DFT results

formula; space group; case; functional; remark; result; expt.
VSiC2; P63mc; -; AM05; -; N(E) within ~0.2 eV of EF 0.542 states/eV per atom; -
Co2Pt3PdSi3; #38; -; AM05; -; "N(E) within ~0.2 eV of EF 0.737 states/eV per atom; spin polarization near EF -72.81 %; maximum spin magnetic moment on a single atom 1.077 μ_B"; -
ordered Sn0.3Ge0.3Si0.4; #44; -; PBEsol+SOC; doubtful; N(E) within ~0.2 eV of EF 0.094 states/eV per atom; -
hcp iridium; -; -; optB88-vdW; -; "N(E) within ~0.2 eV of EF 1.252 states/eV per atom; energy relative to fcc 71.69 meV/atom"; -
CuAl2 (copper dialuminide); #164; in the NiAl2 lattice; LDA; -; N(E) within ~0.2 eV of EF 0.226 states/eV per atom; -
TiCoGe; #189; -; LDA (VWN); -; "N(E) within ~0.2 eV of EF 0.834 states/eV per atom; maximum spin magnetic moment on a single atom 0.000 μ_B"; -
ordered PtSi0.25Ge0.75; #6; (100) plane strained biaxially by +0.5%; PBE; -; N(E) within ~0.2 eV of EF 0.247 states/eV per atom; -
GeAs2S2Te2; R-3m; -; rev-vdW-DF2; doubtful; N(E) within ~0.2 eV of EF 0.080 states/eV per atom; -
Co3NiGeSi3; #146; -; PBE; -; N(E) within ~0.2 eV of EF 0.399 states/eV per atom; -
Na2MnCoAs2; #115; -; WC; doubtful; "N(E) within ~0.2 eV of EF 0.623 states/eV per atom; spin polarization near EF 12.91 %; maximum spin magnetic moment on a single atom 2.693 μ_B"; -
AuCuSn2; #164; uniaxial strain ε = +0.75% along [1-100]; LDA; doubtful: the k-mesh, or the interpolation on it, may be too coarse; "N(E) within ~0.2 eV of EF 0.342 states/eV per atom; average Fermi velocity 10.92 10⁵ m/s"; -
ordered Hf0.5Ti0.5N; #123; -; LAK; -; "N(E) within ~0.2 eV of EF 0.419 states/eV per atom; average Fermi velocity 7.240 10⁵ m/s"; -
CoNiGeSi; #99; (100) plane strained biaxially by +3%; r2SCAN; -; "N(E) within ~0.2 eV of EF 0.504 states/eV per atom; average Fermi velocity 3.255 10⁵ m/s"; -
Ag3In3SnSb; #25; uniaxial strain ε = +2.4% along [010]; PBEsol; -; "N(E) within ~0.2 eV of EF 0.378 states/eV per atom; σ (uniaxial, tension positive) 1.511 GPa"; -
ordered Hf0.25Zr0.75C; #12; -; r2SCAN; -; N(E) within ~0.2 eV of EF 0.127 states/eV per atom; -
Nb2Mo2CP3; #156; -; vdW-DF; -; N(E) within ~0.2 eV of EF 0.346 states/eV per atom; -
siderite (iron carbonate); -; -; PBEsol; -; "N(E) within ~0.2 eV of EF 0.901 states/eV per atom; spin polarization near EF -100 %; maximum spin magnetic moment on a single atom 3.587 μ_B"; ordered moment = 5 μB (calcite type, for Fe, neutron diffraction)
GeGa2S4; #166; at a pressure of 8 GPa; LDA; -; N(E) within ~0.2 eV of EF 0.172 states/eV per atom; -
RuTaAg2; Imm2; at 3 GPa; LDA; -; "N(E) within ~0.2 eV of EF 0.535 states/eV per atom; average Fermi velocity 3.893 10⁵ m/s"; -
PtF2 (platinum difluoride); #136; -; MS2; -; N(E) within ~0.2 eV of EF 0.744 states/eV per atom; -
Mo2N (dimolybdenum nitride); #141; (001) plane strained biaxially by -1.5%; PBEsol; -; "N(E) within ~0.2 eV of EF 0.659 states/eV per atom; strain energy per atom 10.16 meV/atom; average of the two in-plane principal stresses (tension taken as positive) -9.461 GPa"; -
Ga4Sb3Bi; #215; -; r2SCAN; -; N(E) within ~0.2 eV of EF 0.010 states/eV per atom; -
Ge2Ga2Te5; #164; (0001)-plane biaxial strain: +2%, cell clamped out of plane; rev-vdW-DF2; doubtful; "N(E) within ~0.2 eV of EF 0.372 states/eV per atom; strain energy per atom 6.195 meV/atom"; -
Ca2SbVO6; #87; -; PBE; -; "N(E) within ~0.2 eV of EF 0.477 states/eV per atom; spin polarization near EF 99.78 %; maximum spin magnetic moment on a single atom 1.449 μ_B"; -
Cu2SnP2Cl2; Fmm2; on the lattice of Cu2GeP2Cl2; PBE; -; N(E) within ~0.2 eV of EF 0.348 states/eV per atom; -
Pt3NiGe2Si2; Pm; +2% biaxial strain in the (100) plane; PBEsol; -; "N(E) within ~0.2 eV of EF 0.332 states/eV per atom; strain energy per atom 7.762 meV/atom; average of the two in-plane principal stresses (tension taken as positive) 3.839 GPa"; -
RuRhCo2; #156; -; PBE; -; "N(E) within ~0.2 eV of EF 1.040 states/eV per atom; average Fermi velocity 3.664 10⁵ m/s; spin polarization near EF -10.55 %; maximum spin magnetic moment on a single atom 1.770 μ_B"; -
Sc2ZrAs2Se2; Pmmm; -; PBE; -; N(E) within ~0.2 eV of EF 0.390 states/eV per atom; -
Na3Hg; #225; at a pressure of 6 GPa; rVV10; -; "N(E) within ~0.2 eV of EF 0.378 states/eV per atom; average Fermi velocity 8.447 10⁵ m/s"; -
Si2CGe; #156; (0001) plane strained biaxially by +2%; PW91; -; N(E) within ~0.2 eV of EF 0.112 states/eV per atom; -
body-centered cubic vanadium; -; -; r2SCAN; -; "N(E) within ~0.2 eV of EF 1.655 states/eV per atom; average Fermi velocity 4.145 10⁵ m/s; VRH shear modulus G 29.82 GPa; Hill-averaged Young's modulus 85.09 GPa; elastic modulus C11 280.9 GPa; elastic modulus C12 150.4 GPa"; shear modulus = 46.7 GPa (A2), Young's modulus = 127.6 GPa (isotropic), C11 = 230 GPa (bcc, single crystal), C12 = 120 GPa (298 K, ultrasonic pulse superposition)
Si4C3Ge; #38; uniaxial strain ε = +0.8% along [010]; PBEsol; -; "N(E) within ~0.2 eV of EF 0.110 states/eV per atom; strain energy per atom 0.445 meV/atom; σ (uniaxial, tension positive) 1.617 GPa"; -